Benchmark for Cs2MoO4 (Pnma)

Volume: experiment: 23.15 Å³/atom (diffraction) | calculated: DFT-r2SCAN 27.1 Å³/atom
Density: experiment: 4.38 g/cm³ (orthorhombic, 298 K) | calculated: DFT-r2SCAN 3.73 g/cm³
Formation energy: experiment: -1514.6 kJ/mol, or -2.2425 eV/atom (formation enthalpy); -1510 kJ/mol, or -2.24 eV/atom (formation enthalpy, 298 K, thermochemical tables); -1514 kJ/mol, or -2.242 eV/atom (formation enthalpy, 298.15 K, solution calorimetry); -1515 kJ/mol, or -2.243 eV/atom (formation enthalpy, powder, 298.15 K, solution calorimetry in CsOH solution) | calculated: DFT-r2SCAN -2.258 eV/atom